{"compound": "spinel HgAl₂S₄", "method": "r2SCAN+rVV10", "volume per atom [Å3/atom]": 19, "experiment": "HgAl2S4 (I-4): volume 22.07 Å³/atom (diffraction)"}
{"compound": "RbPrO₂", "space_group": "R-3m", "method": "DFT (r2SCAN)", "volume per atom [Å3/atom]": 19}
{"compound": "Na₂₀Ag₃InGe₈Se₂₈", "space_group": "P1", "method": "HSEsol", "volume per atom [Å3/atom]": 25}
{"compound": "YNiSi", "space_group": "P6₃/mmc", "method": "DFT (r2SCAN)", "volume per atom [Å3/atom]": 18}